At the DFT (r2SCAN) level, BeAg₂SiS₄ (I4̄) shows a volume of 19 Å^3/atom.
At the r2SCAN+rVV10 level, SnNaK₂As₂ (Ibam) shows a volume of 30 Å^3/atom.
At the DFT (r2SCAN) level, NaZn13-type Cu₁₃Ba shows a volume of 14 Å^3/atom.
According to DFT (r2SCAN), Al₄Ga₄Mg₃ (Immm) has a volume of 19 Å^3/atom.
According to DFT (r2SCAN), ThLa₂ (I4/mmm) has a volume of 35 Å^3/atom.
According to DFT (r2SCAN), AlInLa (Immm) has a volume of 28 Å^3/atom.
At the DFT (r2SCAN) level, LaCu2Sn2 (P4/nmm) shows a volume of 21 Å^3/atom. Experimentally, it has a volume of 20.94 Å³/atom (diffraction).
At the DFT (r2SCAN) level, Pt₃Ni₃Co₂ (Immm) shows a volume of 13 Å^3/atom.
According to DFT (r2SCAN), Zn₆AuPt₂ (C2/m) has a volume of 14 Å^3/atom.
At the DFT (r2SCAN) level, Bi₂Pd₉Ca (P4/mmm) shows a volume of 17 Å^3/atom.
According to r2SCAN+rVV10, C₆H₁₄N₄O₈S₂ (Cc) has a volume of 8 Å^3/atom. When C6H14N4O8S2 (Cc) is measured, the volume is 8.63 Å³/atom (150 K, diffraction).
At the r2SCAN+rVV10 level, AgBiGe2Se6 (C2/c) shows a volume of 27 Å^3/atom.
According to r2SCAN+U, Np₂FrO₆ (P1̄) has a volume of 20 Å^3/atom.
At the DFT (r2SCAN) level, Pt₄CoSc₅ (P4/mmm) shows a volume of 17 Å^3/atom.
At the DFT (r2SCAN) level, Cu₆Pd₁₂Ta (R3̄) shows a volume of 14 Å^3/atom.
According to DFT (r2SCAN), Co₄CaSb₁₂ (Im3̄) has a volume of 23 Å^3/atom.